Calculated properties

* SrMgAl$_4$ (F$\bar{4}$3m): r2SCAN meta-GGA volume 21.2 Å³ per atom
* BaAl$_4$O$_7$ (C2/c), +1.2% uniaxial strain along [001]: rigid-ion Morse (force field) volume 13.2 Å³ per atom
* stannite Cu$_2$CdSiTe$_4$ (I$\bar{4}$2m), +2.4% biaxial strain in the (110) plane: r2SCAN meta-GGA volume 28.9 Å³ per atom
* Ba2CdSrTe4 (#10): DFT (PBEsol) volume 36.6 Å³ per atom
* Rh$_7$Sn$_3$ (C2/m): PET-MAD-S 1.6 (machine-learned potential) volume 15.4 Å³ per atom
* Mo$_2$Al$_3$ (I4/mmm): r2SCAN meta-GGA volume 15.3 Å³ per atom
* C$_8$H$_{18}$N$_2$O$_4$ (C2/m), at 3 GPa: r2SCAN+D3(BJ) volume 7.0 Å³ per atom [experiment: C8H18N2O4 (C2/m) at ambient pressure: volume = 8.38 Å³/atom (298 K, diffraction)]
* Na$_4$AlGaF$_{10}$ (C2/m): PET-OMat-S (machine-learned potential) volume 13.3 Å³ per atom
* RuNi$_3$Ge$_2$Si$_2$ (Amm2): DFT (PBEsol) volume 12.5 Å³ per atom
* Ti$_6$MoFe (I4/mmm), +2.25% uniaxial strain along [001]: r2SCAN meta-GGA volume 16.0 Å³ per atom
* Rb2HgF6 (Fm-3m), -0.8% uniaxial strain along [001]: DFT (PBEsol) volume 18.1 Å³ per atom
* TiMo (Fd-3m): HSE06 hybrid DFT volume 15.8 Å³ per atom